lithium lead triiodide [Cmc21, orthorhombic] by HSE06+D3 -> theoretical Eg (direct) 3.41 eV, ρ 5.27 g/cm³, formation energy with respect to competing phases 49 meV per atom
silicon monotelluride [R3m, rhombohedral] by HSE06 -> theoretical Eg (direct) 0.37 eV
CdTi(BO3)2 [R-3, rhombohedral] by HSE06 -> theoretical Eg (direct) 4.66 eV, theoretical band gap with SOC 4.51 eV, ρ 4.56 g/cm³, formation energy with respect to competing phases 19 meV per atom
alpha-Bi2O2(SeO3) [Aem2, orthorhombic] by HSE06 -> theoretical Eg (direct) 4.23 eV, theoretical band gap with SOC 3.72 eV
CuHg2BS4 [I-4, tetragonal] by HSE06 -> theoretical Eg (direct) 1.25 eV
Ag2CdSnSeS3 [Cm] by HSE06 -> theoretical Eg (direct) 1.12 eV
RaNb2O3(PO4)2 [R-3c, rhombohedral] by HSE06 -> theoretical Eg (direct) 4.12 eV, ρ 4.65 g/cm³, formation energy with respect to competing phases -9 meV per atom
neodymium gallium oxide [Pnma, orthorhombic] by HSE06 (remark: 4f levels left out) -> theoretical Eg (direct) 5.63 eV, theoretical band gap with SOC 5.55 eV; vs measured: smallest direct gap 6.29 eV (generalized ellipsometry), band gap 3.8 eV (single crystal)
ZrSnSe4 [P-3m1, trigonal] by HSE06 -> theoretical Eg (direct) 1.56 eV
AgIn2AsTe2 [I-4m2, tetragonal] by HSE06 -> theoretical Eg (direct) 0.52 eV
monoclinic Li2SnO3 [C2/c] by r2SCANh -> theoretical Eg (direct) 5.23 eV, ρ 5.08 g/cm³, formation energy with respect to competing phases 6 meV per atom; vs measured: density 4.98 g/cm³ (β, single crystal, X-ray density, X-ray diffraction)
CuBe2GaSe4 [I-42m, tetragonal] by HSE06 -> theoretical Eg (direct) 2.82 eV, theoretical band gap with SOC 2.66 eV, ρ 4.98 g/cm³, formation energy with respect to competing phases 29 meV per atom
chalcopyrite CuGaS2 [I-42d] by HSE06 -> theoretical Eg (direct) 2.20 eV; vs measured: band gap 2.5 eV (chalcopyrite)
Cd2Sn2AsP3 [C2] by r2SCAN -> theoretical Eg (direct) 0.57 eV
double perovskite LiLa2NbO6 by r2SCAN+U -> theoretical Eg (direct) 4.04 eV, theoretical band gap with SOC 3.95 eV
Cu2MgSnSe4 [I-4] by HSE06 -> theoretical Eg (direct) 1.10 eV, theoretical band gap with SOC 1.03 eV, ρ 5.01 g/cm³, formation energy with respect to competing phases -2 meV per atom; vs measured: Cu2MgSnSe4 (tetragonal, I-42m): density 5.197 g/cm³ (X-ray density)
Zr6CI12 [R-3, rhombohedral] by HSE06 -> theoretical Eg (direct) 0.74 eV
BiInS2 [P21/m, monoclinic] by HSE06 -> theoretical Eg (direct) 0.22 eV
TiO2-II [Pbcn] by HSE06 -> theoretical Eg (direct) 4.30 eV, ρ 4.37 g/cm³, formation energy with respect to competing phases 29 meV per atom; vs measured: density 4.329 g/cm³ (TiO2 II (α-PbO2 type)); TiO2 (anatase, I41/amd): smallest direct gap 3.5 eV
bismuth tellurium iodide [P3m1, trigonal] by HSE06 -> theoretical Eg (direct) 1.76 eV; vs measured: BiTeI (P-3m1): band gap 0.38 eV
BaLaMgRuO6 [R3, rhombohedral] by HSE06 -> theoretical Eg (direct) 2.54 eV, theoretical band gap with SOC 2.46 eV
Mg2Ge2As3P [C2, monoclinic] by r2SCANh -> theoretical Eg (direct) 1.97 eV, theoretical band gap with SOC 1.93 eV, ρ 3.92 g/cm³, formation energy with respect to competing phases 10 meV per atom
La5AlSi2O13 [Pm, monoclinic] by HSE06 -> theoretical Eg (direct) 6.15 eV
ZnHPO4·H2O [P1, triclinic] by HSE06 -> theoretical Eg (direct) 6.79 eV